DFT results

crystal & symmetry & system & lab value & functional & remark & total magnetic moment per atom [μB/atom] \\
\hline
rhombohedral MnCa$_{2}$I$_{6}$ & R$\bar{3}$ & 2D slab, 1L & - & BEEF-vdW & - & 0.56 \\
VLiSi$_{2}$O$_{6}$ clinopyroxene & C2/c & (110) surface, 12.5-Å-thick slab & - & rVV10 & - & 0.20 \\
MnGe & P6/mmm & - & MnGe (cubic B20 (FeSi type), P213): saturation moment per atom 1 μB (ceramic, high-field magnetisation) & PBEsol & - & 0.90 \\
monoclinic IrK$_{2}$Cl$_{2}$Br$_{4}$ & C2/m & (001) surface, 5.8-Å-thick slab & - & TASK & - & 0.11 \\
tetragonal PtU$_{2}$C$_{2}$ & I4/mmm & (110) surface, 9.8-Å-thick slab & - & LDA & - & 0.53 \\
monoclinic Co$_{2}$P$_{2}$O$_{7}$ & P2$_{1}$/c & (010) surface, 14.5-Å-thick slab & - & HISS & not the ground state & 0.55 \\
VCo3 & Pm-3m & (311) surface, 6.3 Å film & - & r2SCAN & doubtful & 0.65 \\
orthorhombic Co$_{2}$Cu$_{4}$Ba$_{4}$O$_{4}$SeS$_{3}$ & Amm2 & - & - & PBEsol & - & 0.21 \\
V4Fe5Ga & P4/mmm & (110) surface, 8.0 Å film & - & PBEsol & - & 0.00 \\
tetragonal CoMnSe$_{2}$ & P$\bar{4}$m2 & - & - & LDA & doubtful & 0.26 \\
cubic CrAsTe & P2$_{1}$3 & (001) surface, 12.5-Å-thick slab & - & HSE06 & - & 1.00 \\
triclinic Ni$_{5}$Rh$_{6}$ & P$\bar{1}$ & - & - & HSE06 & doubtful & 0.89 \\
tetragonal AlNi$_{7}$ & I4/mmm & (100) surface, 5.2-Å-thick slab & - & HSE06 & doubtful: the cells may be in different spin or electronic states, so their differences needn't come from the stated change & 0.72 \\
monoclinic FeCrSb$_{4}$ & P2/m & - & - & r2SCAN & - & 0.67 \\
trigonal Cu$_{5}$Ni & P$\bar{3}$m1 & (10$\bar{1}$0) surface, 4.3-Å-thick slab & - & PBEsol & - & 0.00 \\
tetragonal IrNi$_{5}$Co$_{2}$ & I4/mmm & - & - & PBEsol & - & 0.95 \\
hexagonal PdCo$_{3}$ & P6$_{3}$/mmc & - & - & PBEsol & - & 1.39 \\
monoclinic Cr$_{2}$PdNiNa$_{4}$F$_{14}$ & C2/m & - & - & HSE06 & doubtful: a missing or small moment may come from starting with too little spin, or none & 0.36 \\
monoclinic Ni$_{5}$FeMn$_{4}$ & C2/m & (110) surface, 7.7-Å-thick slab & - & PBEsol & - & 2.12 \\
BaEr2NiO5 & Immm & - & - & v2-sregTM & - & 0.87 \\
tetragonal Co$_{2}$CaP$_{2}$ & I4/mmm & - & - & r²SCAN+rVV10 & - & 0.26 \\
zircon-type CrPrO$_{4}$ & - & - & - & r2SCAN & - & 0.50 \\
CsFeGaF6 & P312 & - & - & r²SCAN+rVV10 & - & 0.44 \\
monoclinic PtCo$_{2}$Ni$_{3}$ & Pm & - & - & BEEF-vdW & - & 0.95 \\
monoclinic MoMgF$_{6}$ & C2/m & 2D slab, 1L & - & r²SCAN+D3(BJ)-ATM & - & 0.25 \\
clinopyroxene CoGeO$_{3}$ & - & (001) surface, 7.4-Å-thick slab & - & r²SCAN+rVV10 & - & 0.60 \\
tetragonal Au$_{2}$Ti & I4/mmm & (101) surface, 6.3-Å-thick slab & - & vdW-DF2 & - & 0.33 \\
trigonal Al$_{4}$GaFe$_{7}$ & P$\bar{3}$m1 & (10$\bar{1}$0) surface, 7.0-Å-thick slab & - & HISS & doubtful: the cells may differ in a second way, such as a distortion that only some of them made, so their differences needn't come from the stated change & 1.61 \\
monoclinic Ni$_{3}$Co$_{2}$ & C2/m & - & - & PBEsol+SOC & - & 1.04 \\
L12 MnPd3 & Pm-3m & - & - & PBEsol & - & 1.08 \\
trigonal Mo$_{2}$FeKO$_{8}$ & P$\bar{3}$m1 & (10$\bar{1}$0) surface, 9.8-Å-thick slab & - & LDA+U & - & 0.42 \\
monoclinic W$_{3}$MnB$_{8}$ & Pm & - & - & LDA & - & 0.00 \\